formula & symmetry & case & functional & remark & result & experimental value \\
\hline
CSiO4 & #22 & - & DFT-PBEsol & - & lowest optical phonon at the zone centre (negative if imaginary) -153.3 cm⁻¹ & - \\
NaYMn3O8 & P3m1 & - & DFT-r2SCAN & - & largest spin moment on one atom 2.910 μB & - \\
Ag5CuGaSn & #25 & at a pressure of 7.5 GPa & DFT-PBE & - & lattice constant a 4.584 Å; lattice constant b 5.803 Å; lattice constant c 4.959 Å; density 9.961 g/cm³; mean distance to the nearest neighbour 2.780 Å; shortest distance from Ag to its first shell of neighbours 2.747 Å & - \\
cubic gallium(III) phosphide & - & - & PBEsol+D3(BJ) & - & theoretical band gap 1.5 eV & band gap = 2.25 eV (p-type) \\
PtMoTe4 & #187 & - & DFT-r2SCAN & doubtful: it includes the strain energy of another functional's geometry & formation energy -0.2 eV per atom & - \\
Ga4N3As & #25 & - & DFT (LDA) & - & volume 13 Å³ per atom & - \\
Y7GaN8 & #187 & - & PET-OMAD-S (machine-learned potential) & - & formation energy -1.5 eV per atom & - \\
platinum diselenide & - & 2D form, biaxially strained in plane by -1% & DFT-PBE & without LO-TO splitting & highest zone-center phonon 224 cm⁻¹ & - \\
h-boron nitride & #194 & - & DFT-PBE & - & theoretical band gap 3.4 eV & band gap = 6.1 eV (h-BN) \\
niobium diselenide & - & 2D form & RPBE & - & density of states within about 0.2 eV of the Fermi level 0.928 states/eV per atom & - \\
SnGeSi & #25 & - & SCAN & - & volume 26 Å³ per atom & - \\
KYMnO4 & #57 & - & PBE+U & - & formation energy -2.6 eV per atom & - \\
GaAlN2 & P3m1 & -1% biaxial strain in the (0001) plane & DFT-PBEsol & - & lowest optical phonon at the zone centre (negative if imaginary) 178.7 cm⁻¹; mean electronic relative permittivity 5.089; long-wavelength refractive index (mean over directions) 2.256; birefringence (extraordinary less ordinary index) 0.051 & Al0.5Ga0.5N (alloy, P63mc): electronic permittivity = 4.4 (film, in the basal plane, infrared ellipsometry) \\
Ge3Si3N8 & C2 & +0.8% biaxial strain in the (001) plane & DFT-PBEsol & - & energy relative to the unstrained cell 1.933 meV/atom; mean in-plane stress, positive in tension 3.753 GPa & - \\
B2 CoAl & Pm-3m & - & SevenNet-0 (machine-learned potential) & - & shear modulus (Hill average) 74.88 GPa; Young's modulus (Hill average) 198.9 GPa; elastic constant C11 251.2 GPa; elastic constant C12 163.8 GPa; elastic constant C44 107.4 GPa; Poisson's ratio (Hill average) 0.328 & Young's modulus = 294 GPa (B2) \\
PdNiSi & #189 & +3% uniaxial strain parallel to [0001] & DFT-PBEsol & - & volume 12 Å³ per atom & - \\
Ag2CuAl9 & #123 & - & EAM (force field) & - & lowest optical phonon at the zone centre (negative if imaginary) 69.66 cm⁻¹ & - \\
Li2ZrTeO6 & #146 & (0001) biaxial strain, ε = -0.8% & DFT-PBE & - & static dielectric constant 22 & - \\
niobium mononitride & #225 & - & AM05 & - & volume 11 Å³ per atom & volume = 10.50 Å³/atom (diffraction) \\
MnNiAgIn & #99 & - & DFT-PBE & not the ground state & theoretical band gap 0.0 eV & - \\
Ba3SrZr2Nb2O12 & #107 & - & DFT-PBEsol & - & density 6.317 g/cm³; mean distance to the nearest neighbour 2.208 Å; lattice constant a 5.818 Å; lattice constant c 16.46 Å; mean distance from the Nb site to its 6 nearest neighbours 2.041 Å & - \\
CdZn3S3Se & #160 & - & DFT-PBEsol & - & formation energy -0.7 eV per atom & - \\
YCo3AlSi & P63/mmc & - & DFT-PBE & doubtful & density of states within about 0.4 eV of the Fermi level 0.816 states/eV per atom & - \\
Mo2Se3Te & #156 & (0001) biaxial strain, ε = +1.2% & PBE+D3(BJ) & doubtful: the gap is so narrow that the bands may be inverted & electron effective mass 0.72 electron masses & - \\